DFT results

1. ordered CdS0.5Te0.5 (R-3m): GGA-PBEsol (remark: without LO-TO splitting) highest-frequency Γ mode without LO–TO splitting 191 cm^-1
2. SiSn (R3m): GFN1-xTB (tight binding) volume per atom 27.3 Å^3/atom
3. CdPb3O4, 2D form, biaxially strained in plane by +1.6%: GGA-PBEsol (remark: doubtful) ionization potential (IP) 4.07 eV
4. TiTa2NbC4 (P2/m): r²SCAN density of states within about 0.2 eV of the Fermi energy 0.328 states/eV per atom
5. Zn3S2Se (Cc): Stillinger-Weber (force field) volume per atom 21.0 Å^3/atom
6. TaMo (Cmmm): PET-OMat-S (machine-learned potential) lowest zone-centre optic mode frequency (negative when imaginary) 159.9 cm^-1
7. AgCu3Au2Sn2 (Amm2), at the lattice parameters of AgCu3Ni2Sn2: GGA-PBEsol density of states within about 0.2 eV of the Fermi energy 0.251 states/eV per atom
8. HfMoN2 (P-6m2), +2.4% biaxial strain in (11-20), no Poisson relaxation: PET-OMat-S (machine-learned potential) energy difference ΔE with respect to the unstrained lattice 26.59 meV per atom, average in-plane stress (tensile positive) 15.40 GPa
9. LaLuTaNbO8 (P2), +2% biaxial strain in (010), no Poisson relaxation: LAK electron effective mass m* 2.57 m_0
10. hcp Cu (P63/mmc), at 3 GPa: GGA-PBEsol volume per atom 11.2 Å^3/atom; vs experiment: Cu (Fm-3m) at ambient pressure: volume = 11.49 Å³/atom (180 K, diffraction)
11. PbGeSi4N8 (I-4): GGA-PBE mass per unit volume 5.309 g/cm^3, mean nearest-neighbor separation 1.784 Å, cell parameter a 6.750 Å, cell parameter along the c axis 6.923 Å, average nearest-neighbor distance at the 4-coordinate Pb site 2.088 Å
12. ScBN2 (Amm2): GGA-PBEsol volume per atom 9.7 Å^3/atom
13. HfZrTiN3 (P-6m2): GGA-PBE volume per atom 11.2 Å^3/atom
14. HfNbTi2O8 (Pmmm), -3.6% biaxial strain in the (001) plane: r²SCAN cell parameter a 2.953 Å, unit cell dimension b 6.381 Å, cell parameter along the c axis 6.821 Å, mass per unit volume 6.397 g/cm^3, mean nearest-neighbor separation 1.947 Å, shortest bond length from O to its first coordination sphere 1.873 Å
15. HT-clinoenstatite magnesium metasilicate, at the lattice parameters of MgGeO3: GGA-PBE calculated min. direct gap 4.120 eV; vs experiment: unstrained MgSiO3 (enstatite, Pbca): band gap = 8.8 eV (300 K, normal-incidence specular reflectance)
16. MgTi2O5 (magnesium dititanate) (Pmmn): GGA-PBE formation energy from the elements -2.88 eV/atom; vs experiment: MgTi2O5 (Cmcm): formation enthalpy = -2509.3 kJ/mol (298 K, solution calorimetry)
17. ordered In0.75Ga0.25Te (P3m1), under biaxial strain of -2% in the (0001) plane: PBE+D3 electron effective mass m* 0.07 m_0
18. ordered Cd0.5Mg0.5S (P-6m2): r²SCAN (remark: doubtful: it includes the strain energy of another functional's geometry) formation energy from the elements -0.95 eV/atom
19. Mn2CoAuSb2 (R3m): GGA-PBEsol density of states within about 0.2 eV of the Fermi energy 0.329 states/eV per atom, spin polarization around the Fermi energy 75.03 %, highest spin magnetic moment among all atomic sites 3.795 μB
20. In4Te2SeS (Cm): LDA electron effective mass m* 0.78 m_0
21. CuGaO2 (P3m1): HSEsol net magnetic moment μ 0.04 μB/atom
22. inverse perovskite Sc3InN: GGA-PBE mass per unit volume 4.890 g/cm^3, mean nearest-neighbor separation 2.422 Å, cell parameter a 4.474 Å, average nearest-neighbor distance at the 2-coordinate Sc site 2.237 Å; vs experiment: a = 4.448 Å (diffraction)
23. LiGaS2 (Cm): GGA-PBE (remark: doubtful: it includes the strain energy of another functional's geometry) relative energy E_rel (reference: Pna21 ordering) 120.5 meV per atom
24. MgCdHgSe3 (P3m1), +0.8% biaxial strain in the (11-20) plane: r²SCAN strain along the (11-20) plane normal -0.772 %